According to r2SCAN, BaCdOSe (P63mc) has a min. optical phonon freq. at Γ (imag. as negative) of 41.92 1/cm, a mean electronic dielectric constant ε$_∞$ of 4.937, a directionally averaged long-wavelength refractive index of 2.222 and an optical anisotropy Δn (n$_e$ − n$_o$) of -0.218.
According to PBEsol+D3(BJ), cubic CaGa$_3$ (No. 221) has a volume per atom of 18.3 Å3/atom.
According to WC, Ca2MgNBi (P4/mmm) has a min. optical phonon freq. at Γ (imag. as negative) of 84.19 1/cm.
According to r2SCAN+D3(BJ)-ATM+SOC, orthorhombic VRh$_2$Ag (No. 40) has a density of states within about 0.2 eV of the Fermi energy of 0.589 states/eV per atom.
According to HSE06, TlCu2InCl6 (R-3) (at 2 GPa) has a theoretical energy gap of 3.13 eV.
According to DD-r2SCANH, hexagonal MoTe$_2$ (uniaxially strained by +2% along [0001], zero transverse strain) has a theoretical smallest valence-to-conduction band gap at the same k-point of 1.394 eV. Measurements on unstrained MoTe2 (P63/mmc) find a smallest direct gap of 1.03 eV (room-temperature photoluminescence).
According to PBEsol, trigonal GeSi$_2$ (No. 164) (pressurized to 0.5 GPa) has a min. optical phonon freq. at Γ (imag. as negative) of 73.31 1/cm, an average κ$_L$ at 300 K of 66.26 W m⁻¹ K⁻¹, a κ$_L$ perpendicular to c at 300 K of 71.89 W m⁻¹ K⁻¹, a c-axis lattice thermal conductivity at 300 K of 55.01 W m⁻¹ K⁻¹ and an average κ$_L$ at 300 K (isotopically pure) of 75.49 W m⁻¹ K⁻¹.
According to PBEsol, orthorhombic MgZn$_2$Cd$_4$O$_7$ (No. 44) has a G$_{Hill}$ of 24.47 GPa, a Young's modulus E in the Hill approximation of 68.60 GPa, a maximum zone-centre phonon frequency ω$_{max}$ of the modelled cell of 537.2 1/cm, an enthalpy of mixing ΔH$_{mix}$ from the Imm2 end members MgZn$_6$O$_7$ and MgCd$_6$O$_7$ of 8.505 meV/atom, a Poisson's ratio (Voigt–Reuss–Hill average) of 0.402 and a longitudinal sound speed in the polycrystalline material of 4.969 km/s.
At the PBEsol level, trigonal NaSrLaBr$_6$ (No. 143) shows an incompressibility of 34 GPa.
At the PBEsol level, tetragonal BaPdInSn$_2$ (No. 107) shows a ρ(300 K) of 22.2 micro-ohm cm.
At the HISS level, trigonal Ba$_2$Ni$_3$ (No. 164) shows a theoretical energy gap of 0.00 eV.
At the PET-OMat-S+D3(BJ) (machine-learned potential) level, monoclinic In$_3$AlSb$_4$ (No. 6) (remark: without LO-TO splitting) shows a highest optical phonon frequency at Γ of 297 1/cm.